Computed values

Compound  Symmetry  System  Theory  Result  experiment
tetragonal LiYS2  I41/amd, No. 141  -  DSH  theoretical smallest direct gap 3.524 eV  -
PtSeTe  P-3m1  -0.75% uniaxial strain along [1-100]  HSE06+D3(BJ)  lowest optical phonon at the zone centre (negative if imaginary) 51.29 cm⁻¹  -
orthorhombic MgNaN  Ama2, No. 40  -  r2SCAN  volume 17 Å³/atom  -
HfCo2Ga  Fm-3m  -  AM05  magnetic moment 0.2 μB/atom  saturation moment per atom = 0.15 μB